First-principles data

WC gives AlN (Fm-3m) (-1.2% biaxial strain in the (001) plane) a strain energy per atom of 4.029 meV/atom and a ⟨σ∥⟩ (tension positive) of -6.389 GPa.

PBEsol on HSE06 bands+SOC gives InNH₂ (P3m1, #156) (remark: doubtful) a c-axis hole mobility at 300 K of 0.206 cm²/Vs.

GGA-PBEsol gives PbGeSi₄ (Cm, #8) a Debye characteristic temperature from elastic data of 356.9 K.

Measurements on GaTe (C2/m) find a highest zone-centre phonon of 284 cm⁻¹ (Raman scattering). r2SCAN+D3(BJ) gives m-gallium telluride (remark: without LO-TO splitting) a highest Γ-point phonon frequency of 286 cm^-1.

PET-MAD-S 1.6 (machine-learned potential) predicts that LiNaCs₂Se₂ (P4̄m2, #115) has an incompressibility of 20 GPa.

GGA-PBEsol gives InAl2As2Sb (P3m1) a lowest q = 0 optical phonon frequency ν_opt (minus sign if imaginary) of 40.54 cm^-1.

PET-MAD-S 1.6+D3(BJ) (machine-learned potential) predicts that Zn₃CdSe₂Te₂ (Cm, #8) (remark: without LO-TO splitting) has a highest Γ-point phonon frequency of 213 cm^-1.

r2SCAN meta-GGA predicts that Zn₂CdMgBa₂Se₆ (C2/m, #12) ((010)-plane biaxial strain: +1.6%) has a lowest q = 0 optical phonon frequency ν_opt (minus sign if imaginary) of 37.69 cm^-1, an ε∞ (isotropic average) of 5.917 and a long-wavelength index of refraction (isotropic average) of 2.433.

HSE06 hybrid DFT gives Y₂La₄O₉ (P3̄m1, #164) a formation energy of -3.54 eV per atom.

PET-MAD-S 1.6 (machine-learned potential) predicts that Mg2Be4S3Se3 (P3m1) (remark: without LO-TO splitting) has a highest Γ-point phonon frequency of 633 cm^-1.

GGA-PBEsol predicts that Ga₂CuAsSe₂ (I4̄m2, #119) has a lowest q = 0 optical phonon frequency ν_opt (minus sign if imaginary) of 58.10 cm^-1, a directionally averaged lattice thermal conductivity κL at 300 K of 11.07 W/m·K, a κph(300 K) perpendicular to the c axis of 12.37 W/m·K and a mean phonon thermal conductivity κph at 300 K, excluding phonon-isotope scattering of 11.24 W/m·K.

GGA-PBEsol predicts that Pt₂ZnMgO₆ (R3, #146) has a lowest q = 0 optical phonon frequency ν_opt (minus sign if imaginary) of 139.2 cm^-1.

r2SCAN meta-GGA gives Si₅C₃Ge₂ (I4̄m2, #119) ((001)-plane biaxial strain: -0.8%) a N(E) within ~0.2 eV of EF of 0.153 states/eV per atom and a ⟨σ∥⟩ (tension positive) of -1.283 GPa.

r2SCAN+D3(BJ)-ATM predicts that WVSe₃Te (P3m1, #156) (remark: doubtful: the gap is so narrow that the bands may be crossed or inverted) has a calculated bandgap energy of 0.07 eV.

GGA-PBEsol gives RhLiCs₂Br₆ (P3̄m1, #164) a low-frequency dielectric constant of 7.9.

AFQMC gives RbCsTe (F4̄3m, #216) a cohesive energy (E_coh) of 2.509 eV per atom.

r2SCAN+rVV10 predicts that AlCoIrSc (I4̄m2, #119) has a mean atomic volume of 14.0 A^3/atom.

HSE06 hybrid DFT predicts that Zn₄TeSe₃ (Cm, #8) has an incompressibility of 34 GPa.

r2SCAN+rVV10 predicts that MoW₃Se₈ (P6̄m2, #187) ((0001)-plane biaxial strain: +2.4%) has an a of 3.380 angstrom, a unit cell dimension c of 25.99 angstrom, a calculated density of 8.258 g/cm^3, a mean distance to the closest neighbouring atom of 2.547 angstrom, a d_min(Se–first shell) of 2.545 angstrom and a longest Se–X distance (X = first-shell neighbor) of 2.548 angstrom.

r2SCAN meta-GGA predicts that TlAgK₂I₄ (P2/m, #10) has a reciprocal of the direction-averaged inverse hole effective mass of 1.450 mₑ.

HSE06 hybrid DFT gives ZnCu₄Er (F4̄3m, #216) (same cell size and shape as ScCu₄Zn) a magnetization M of 0.51 μB/atom.

vdW-DF-cx gives Ag₂Zr₃Hf (P4mm, #99) a formation energy of -0.12 eV per atom.

rVV10 predicts that Zr₂VSe₂S₄ (C2/m, #12) (remark: doubtful: the cell and its end members may not have kept one structure) has a ΔE_mix vs. P3̄1m VZr₂S₆ and P3̄1m VZr₂Se₆ of 1.262 meV/atom.

MS-PBEl predicts that Ti2CGe MAX phase (P63/mmc) (+1.5% biaxial strain in the (10-10) plane) has a N(E) within ~0.2 eV of EF of 0.403 states/eV per atom, a strain energy per atom of 6.738 meV/atom and a ⟨σ∥⟩ (tension positive) of 5.142 GPa.

HSE06 hybrid DFT predicts that AlGaSc₃N₅ (R3m, #160) (under uniaxial strain of +3% in the [0001] direction, other dimensions fixed) has a calculated bandgap energy of 3.25 eV.

GGA-PBEsol gives ZnPd₅As (P4/mmm, #123) a mean atomic volume of 15.0 A^3/atom.

r2SCAN meta-GGA predicts that Li₈Cr (I4/mmm, #139) has a lowest q = 0 optical phonon frequency ν_opt (minus sign if imaginary) of 136.3 cm^-1.

r2SCAN meta-GGA gives Si₄GeSn₃ (Cmm2, #35) ((001) plane strained biaxially by +4.5%, remaining dimensions unchanged) a lowest q = 0 optical phonon frequency ν_opt (minus sign if imaginary) of 69.04 cm^-1.

PET-MAD-S 1.6 (machine-learned potential) gives Al₇AsSb₆ (R3m, #160) a Hill shear modulus of 28.08 GPa, an aggregate Young's modulus Y (VRH) of 71.57 GPa, a C11 of 94.94 GPa, a C12 of 34.21 GPa, a C13 of 28.16 GPa and a C33 of 104.7 GPa.

GGA-PBEsol gives Tl₂LaAcSe₃S (Pm, #6) a reciprocal of the direction-averaged inverse hole effective mass of 0.322 mₑ, a Hill shear modulus of 19.68 GPa, an aggregate Young's modulus Y (VRH) of 50.35 GPa, a max. Γ phonon freq. (computed cell) of 204.8 cm^-1, a ΔE_mix vs. P2/m AcLaTl₂Se₄ and P2/m AcLaTl₂S₄ of 2.847 meV/atom and a Poisson's ratio νH in the Hill approximation of 0.279.

PET-OMat-S (machine-learned potential) predicts that AlNiMn (P4/nmm, #129) has a Hill shear modulus of 89.43 GPa, an aggregate Young's modulus Y (VRH) of 229.7 GPa, a C11 of 254.9 GPa, a C12 of 134.2 GPa, a C13 of 150.3 GPa and a C33 of 218.1 GPa.

GGA-PBEsol predicts that AgScO₂ (P6₃/mmc, #194) ((0001)-plane biaxial strain: -1%) has a mean atomic volume of 13.3 A^3/atom.